Simulation summary

Bi$_4$Te$_3$S$_3$ (space group Pmn2$_1$), +2.25% shear strain between [010] and [100] / DD-r²SCANH / theoretical band gap 1.20 eV [experiment: unstrained Bi2Te1.5S1.5 (alloy, R-3m): band gap = 0.2 eV (ARPES at 10-80 K)]